ZrSiO4 (space group I41/amd), Al on Si's site next to Al on Si's site by DFT-r2SCAN => metastable acceptor level (0/-) above E_v 0.13 eV, metastable double acceptor level (-/2-) above E_v 0.40 eV
chalcopyrite ZnSnN₂, N vacancy (V(N)), in equilibrium with the phases into which the crystal would decompose by r2SCAN with HSE06 band edges => formation energy for E_F in the middle of the band gap 0.25 eV
CdSc₂Se₄ (space group Fd3̄m), Cd vacancy (V(Cd)) by DFT-HSE06 => transition level (2+/2-) above E_v 0.37 eV, transition level (2+/2-) below E_c 0.99 eV
BaIrF₆ (space group R3̄) by DFT-r2SCAN => V/N 14.3 Å³/atom; vs experiment: volume 14.38 Å³/atom (293 K, diffraction)
sphalerite (ZnS), H interstitial adjacent to Zn-site Na (Hᵢ–Na(Zn)) by DFT-r2SCAN => binding energy of the complex (Na(Zn) (q = -1) + Hᵢ (q = +1) ⇌ (Na(Zn)–Hᵢ) (q = 0), positive if bound) 0.90 eV, binding energy of the complex (Na(Zn) (q = -1) + Hᵢ (q = -1) ⇌ (Na(Zn)–Hᵢ) (q = -2), positive if bound) -0.25 eV
orthorhombic Li₃AlF₆, H interstitial (Hᵢ) by DD-RSH-CAM => transition level (+/-) above E_v 10.06 eV, transition level (+/-) below E_c 5.50 eV
Ti₆In₂O (space group C2/m), (110) facet, top layer TiIn, then 2 Ti by DFT-r2SCAN => WF 4.26 eV
BiSb3Se6 (space group P21/m), Se on Sb's site, site 2e at 0.35 0.25 0.93 by r2SCAN+rVV10 with HSE06 band edges => transition level (+/-) above E_v 0.26 eV, transition level (+/-) below E_c 0.57 eV
Zn₃GaAlSe₆ (space group R3), Al-site Mg (Mg(Al)), in the growth that favours it most by r2SCAN with HSE06 band edges (remark: further charges may be stable) => formation energy for E_F in the middle of the band gap 0.03 eV
wurtz-stannite AgCd₂GaS₄, Ag vacancy diffusion, ion charge: 1, path: the easiest by r2SCAN on a learned potential's paths => migration energy barrier 1.20 eV
Yb3Pd (space group Pnma), dilute Ba solute by DFT-r2SCAN (remark: it replaces Yb; with a chemical potential of -0.05 eV for the replaced atom) => enthalpy of solution from the pure element 0.67 eV
CuAu-ordered GaAlN₂ (space group P4̄m2), Ga-site Si (Si(Ga)), in the growth that favours it most by r2SCAN with HSE06 band edges => defect formation energy at the valence band maximum (q = +1) -2.53 eV, defect formation energy at the valence band maximum (q = 0) 1.59 eV
lapieite (CuNiSbS₃), Sb-site Sn (Sn(Sb)), in the growth that favours it most by r2SCAN with HSE06 band edges => defect formation energy at the valence band maximum (q = 0) 1.11 eV, defect formation energy at the valence band maximum (q = -1) 1.27 eV
SrLaAuTe₂S (space group Cmcm), (100) facet, top layer SrLaAuTe₂S, then SrLaAuTe₂S, from the bulk band edges by r2SCAN+rVV10 => electron affinity 3.38 eV
BaZnAsF (space group P4/nmm), Ba-site La (La(Ba)) by DFT-HSE06 => donor level (+/0) above E_v 0.99 eV, donor level (+/0) below E_c 0.01 eV
NaNdSe2 (space group R-3m), (10-14) surface, ending in NaNdSe2 over NaNdSe2, from the bulk band edges by r2SCAN+rVV10 (remark: 4f levels left out) => E_vac − E_VBM 5.26 eV